Formula & Space group & Case & Functional & Remark & Result & measured \\
\hline
W2ZnSe4 & Fd-3m & - & PET-MAD-S 1.6 (machine-learned potential) & - & lowest optical-branch frequency at the BZ center (negative for an imaginary mode) -252.7 cm⁻¹ & - \\
cubic Mo3Pb & #223 & - & PET-OMat-S (machine-learned potential) & - & compression modulus 189 GPa & - \\
tetragonal Ag3Cu & #139 & constrained to the Pd3Cu lattice & DFT-r2SCAN & - & D(E) averaged from about 0.2 eV below to about 0.2 eV above EF 0.246 states/eV per atom; ⟨vF⟩ 13.64 10⁵ m/s; directionally averaged bare plasma frequency 9.484 eV; bare in-plane plasma frequency ωp,ab 9.389 eV; ħω_p,c 9.672 eV; product of resistivity and electron mean free path, averaged over directions 7.835 10⁻¹⁶ Ω m² & - \\
CsZnSb & R3m & - & DFT (LDA) & - & V/N 35 Å3/atom & - \\
monoclinic Al4SiGe3P4 & #8 & +1% biaxial strain parallel to (001) & MVS & - & computed smallest valence-to-conduction band gap at the same k-point 1.176 eV & - \\
CoB & P63/mmc & on the lattice of PtB & DFT (LDA) & - & magnetic moment 0.0 μ_B/atom & - \\
orthorhombic Zr3PdPt2Zn3In3 & #44 & - & optB88-vdW & - & D(E) averaged from about 0.4 eV below to about 0.4 eV above EF 0.377 states/eV per atom & - \\
cubic LuAgZn2 & #225 & - & DFT-HSE06 & doubtful: it includes the strain energy of another functional's geometry & E_form -0.2 eV/atom & - \\
tungstenite (WS2) & #194 & - & GFN1-xTB (tight binding) & doubtful: it relaxed to a cell whose proportions differ from the given one's by over 8% & V/N 17 Å3/atom & volume = 17.68 Å³/atom (diffraction) \\
Ga2Te5 & I4/m & +1.2% uniaxial strain along [001] & r2SCAN+D4 & - & computed smallest valence-to-conduction band gap at the same k-point 1.340 eV & Ga2Te5 (I4/m): smallest direct gap = 1.36 eV (film, optical absorption corrected for scattering) \\
tetragonal W2Mo2Ge3Si5 & #99 & - & DFT-PBEsol & - & elastic modulus C33 466.1 GPa; elastic modulus C44 188.9 GPa; Poisson's ratio (Voigt–Reuss–Hill average) 0.170; longitudinal wave speed cL in a polycrystal 6.991 km/s; transverse wave speed cT in a polycrystalline solid 4.408 km/s; Debye characteristic temperature from elastic data 600.8 K & - \\
monoclinic Zn3Ga3SbAs2S3 & #8 & - & PET-OMat-S (machine-learned potential) & - & transverse wave speed cT in a polycrystalline solid 2.700 km/s; Debye characteristic temperature from elastic data 313.3 K & - \\
PB3O6 & C2 & - & DFT-PBEsol & without LO-TO splitting & highest Γ-point phonon frequency 1458 cm⁻¹ & - \\
Mo3Ru2Cu3 & Amm2 & - & DFT-PBEsol & - & ρ_calc 10.42 g/cm3; nearest-neighbor distance averaged over all atoms 2.581 Å; unit-cell parameter a 4.294 Å; lattice parameter b 5.348 Å; c-axis lattice parameter 9.447 Å; average nearest-neighbor distance at the 12-coordinate Ru site 2.678 Å & - \\
hexagonal KBrCl2 & #194 & - & DFT (LDA) & - & mh* (harmonic average over directions) 1.994 m0; elastic modulus C11 14.34 GPa; elastic modulus C12 11.41 GPa; elastic modulus C13 14.23 GPa; elastic modulus C33 31.00 GPa & - \\
NaBe4As3 & R-3m & - & DFT-PBEsol & - & Debye characteristic temperature from elastic data 438.8 K & - \\
orthorhombic Ti2VSi6 & #21 & - & DFT-PBEsol & - & ρ(300 K) 14 micro-ohm cm & - \\
TiHfNi & Fmmm & - & HSE12+SOC & - & D(E) averaged from about 0.2 eV below to about 0.2 eV above EF 0.535 states/eV per atom & - \\
titanite-type CaAlSiO4F & - & - & PBEsol+D3 & - & E_form -3.3 eV/atom & formation enthalpy = -2728 kJ/mol (298.15 K, thermodynamic retrieval using the calorimetric entropy) \\
cubic SrNbOsGa & #216 & - & DFT-HSE06 & - & ρ_calc 10.12 g/cm3; nearest-neighbor distance averaged over all atoms 2.863 Å; unit-cell parameter a 6.612 Å; average nearest-neighbor distance at the 8-coordinate Sr site 2.863 Å & - \\
TlAuI2 & C2/m & - & B1WC & - & computed smallest valence-to-conduction band gap at the same k-point 2.849 eV & - \\
orthorhombic ordered Ta0.5Nb0.5Bi & #25 & +2% biaxial strain parallel to (010) & DFT-HSE06 & - & V/N 23 Å3/atom & - \\
monoclinic Ga2AlSbAs2 & #8 & - & DFT-PBEsol & - & V/N 25 Å3/atom & - \\
rhombohedral SnCdS2 & #166 & constrained to the SnHgS2 lattice & DFT-HSE06 & doubtful: it relaxed to a cell whose proportions differ from the given one's by over 8% & computed band gap 0.0 eV & - \\
monoclinic KNa2TlBrCl3 & #6 & ε_biax = +3% in the (001) plane, all other strains zero & CAM-B3LYP & - & computed smallest valence-to-conduction band gap at the same k-point 7.483 eV; E_strained − E_unstrained 6.554 meV atom⁻¹; ⟨σ∥⟩ (tension positive) 1.140 GPa & - \\
RbGaCl3 & C2/m & - & DFT-r2SCAN & - & mh* (harmonic average over directions) 2.702 m0 & - \\
trigonal ordered Cd0.875Hg0.125S & #156 & - & DD-PBE0 & - & computed smallest valence-to-conduction band gap at the same k-point 1.811 eV & - \\
trigonal Be2Zn4S5Se & #156 & - & DFT-PBEsol & - & low-frequency dielectric constant 9 & - \\
monoclinic Ca2SnF8 & #12 & sheared by +1.5% between the [010] and [001] axes & DD-RSH-CAM & - & computed smallest valence-to-conduction band gap at the same k-point 11.41 eV & - \\
trigonal Sr3Ti2ZrO9 & #164 & -2.4% biaxial strain parallel to (0001) & DFT-HSE06 & - & computed smallest valence-to-conduction band gap at the same k-point 3.967 eV & - \\
tetragonal SrCd2Sn2 & #139 & constrained to the SrCd2Ge2 lattice & DFT-PBEsol & - & D(E) averaged from about 0.2 eV below to about 0.2 eV above EF 0.396 states/eV per atom; directionally averaged bare plasma frequency 4.860 eV; bare in-plane plasma frequency ωp,ab 4.552 eV; ħω_p,c 5.423 eV; product of resistivity and electron mean free path, averaged over directions 15.31 10⁻¹⁶ Ω m²; basal-plane resistivity scaling figure of merit (ρ0λ) 19.40 10⁻¹⁶ Ω m² & - \\
Cs2VI3F & Immm & +2% uniaxial strain along [010] & DFT-HSE06 & - & highest spin magnetic moment among all atomic sites 2.477 μB; E_strained − E_unstrained 1.496 meV atom⁻¹; tension-positive uniaxial stress 0.623 GPa & - \\